## AlBeIrLi in #216
r2SCAN meta-GGA results
r2SCAN electron-phonon resistivity at 300 K in the lowest-resistivity direction: 9.49 uOhm cm
resistivity ratio of the least conductive to the most conductive direction at the r2SCAN level: 1
r2SCAN electron-phonon resistivity at 77 K in the Ziman approximation: 1.32 uOhm cm
r2SCAN phonon-limited TCR at 300 K: 0.39 % per K
τ$_{Drude}$ (300 K, r2SCAN): 8.6 fs
unscreened plasma frequency ω$_{p}$ from the r²SCAN functional: 7.74 eV

## BiMgNa in #129
a symmetry test for polarity (on r²SCAN+rVV10's structure) results
theoretical polarization switching field: 0.0 MV/cm
intrinsic coercive field relative to the depolarization field P/ε_0: 0.0 %
depth of the polar energy minimum normalized to the polarization switching barrier: 0.0 %

## cesium hydride in #63
r²SCAN+rVV10 results
atomic volume: 28.2 Å³/atom
measured: CsH (Fm-3m): volume = 32.40 Å³/atom (diffraction)

## In$_{2}$Ca$_{3}$Si$_{3}$O$_{12}$ garnet
r2SCAN meta-GGA results
atomic volume: 11.7 Å³/atom
measured: volume = 11.74 Å³/atom (diffraction)

## LuSI in #166, temperature: 300, carriers: holes, doping: 19
derived from HSE06 and from r²SCAN's bands with HSE06's correction to the gap (with spin-orbit coupling) results
theoretical electronic band gap E$_{g}$ with SOC included: 3.13 eV

## Ti$_{2}$CH in #166
DFT (PBE) results
density: 4.51 g/cm³
formation energy with respect to competing phases: 9 meV atom⁻¹
crystal binding energy relative to isolated atoms: 5.87 eV/atom
DOS at the Fermi level: 0.58 per eV per atom

## ximengite (bismuth phosphate)
DD-r²SCANH with spin-orbit coupling results
theoretical electronic band gap: 6.34 eV
measured: BiPO4 (phase not stated): band gap = 4.2 eV (approximate value)

## CdTl$_{2}$Se$_{2}$ in #122
r²SCAN+rVV10 results
total magnetic moment per atom: 0.00 μB/atom

## W$_{3}$Y$_{2}$Cs$_{2}$O$_{13}$ in #15
r2SCAN meta-GGA results
density: 4.70 g/cm³
formation energy with respect to competing phases: 100 meV atom⁻¹
crystal binding energy relative to isolated atoms: 6.24 eV/atom

## BaPdH2 in P42/mmc
r2SCAN meta-GGA results
atomic volume: 15.5 Å³/atom

## tetragonal strontium titanate in #140
r²SCAN with independent particles and HSE06's gap, where absorption reaches 1 per μm results
remark: 0.34 eV above the gap
threshold energy hν for an absorption coefficient of 1 per micron: 3.72 eV

## Ni$_{2}$La in #141
DFT (PBE) results
total magnetic moment per atom: 0.00 μB/atom

## manganese(III) oxide in #148, double counting: following, kelvin: 600
PBEsol+DMFT at 600 K, paramagnetic results
largest long-lived local moment of the paramagnet along a single axis from dynamical mean-field theory: 4.8 μ_B
largest single-axis instantaneous local moment from dynamical mean-field theory: 4.81 μ_B

## CaSn2 in Cmcm
r2SCAN meta-GGA results
hyperbolic bandwidth: 0.00 eV
chroma √(a*² + b*²): 10
CIELAB L*: 87
a*: 3
CIE 1976 colour parameter b*: 9
lowest plasma energy ħω_p over all polarisations: 5.00 eV

## potassium pentasulfide in #19
r²SCAN+rVV10 results
total magnetic moment per atom: 0.00 μB/atom

## Li7Mn2O6F3 in P-31m
derived from harmonic phonons (r²SCAN+U, with PBEsol+U's Born charges) results
harmonic volumetric heat capacity at 298 K (r2SCAN+U): 3.78 MJ/(m³·K)